Computed values

With PBEsol, we obtain for Na [Im-3m] (+1.12% shear strain between [110] and [001]) a bulk resistivity at room temperature of 3.6 μΩ·cm. Experimentally, unstrained Na (Im-3m) has a resistivity of 4.2 μΩ cm (273 K, printed as conductivity). With r2SCAN, we obtain for Lu [P6_3/mmc] a bulk resistivity at room temperature of 50.8 μΩ·cm. In experiments on Lu (P63/mmc), the resistivity is 55.6 μΩ cm (hcp, 298 K). With PBEsol, we obtain for B2 YRh (remark: doubtful) a bulk resistivity at room temperature of 7.3 μΩ·cm. Calculations on CaSi2Ge2 [P-3m1] with PBEsol yield a bulk resistivity at room temperature of 20.0 μΩ·cm. Calculations on Ti2InN [P63/mmc] with PBEsol yield a bulk resistivity at room temperature of 31.5 μΩ·cm. Calculations on AlB2-type HfB2 [P6/mmm] with PBEsol yield a bulk resistivity at room temperature of 4.7 μΩ·cm. In experiments on HfB2 (P6/mmm), the resistivity is 10 μΩ cm. With PBEsol, we obtain for CrB-type NiB (-0.8% (100) biaxial strain) a bulk resistivity at room temperature of 9.7 μΩ·cm. Experiment gives unstrained NiB (Cmcm) a resistivity of 50 μΩ cm (295 K). With PBEsol, we obtain for CuAgIrAl [P3m1] a bulk resistivity at room temperature of 11.0 μΩ·cm. With r2SCAN, we obtain for bcc Ba (pressurized to 3 GPa) a bulk resistivity at room temperature of 27.2 μΩ·cm. Experiment gives Ba (Im-3m) at ambient pressure a resistivity of 34 μΩ cm (298 K). Calculations on Ta2NbCN2 [P3m1] with PBEsol yield a bulk resistivity at room temperature of 18.9 μΩ·cm. Calculations on ordered PtGe0.5Si0.5 [P4mm] with PBEsol yield a bulk resistivity at room temperature of 12.4 μΩ·cm. Calculations on C54 TiSi2 [Fddd] (at 4 GPa) with PBEsol yield a bulk resistivity at room temperature of 9.9 μΩ·cm. Experiment gives TiSi2 (C54, Fddd) at ambient pressure a resistivity of 15 μΩ cm (approximate).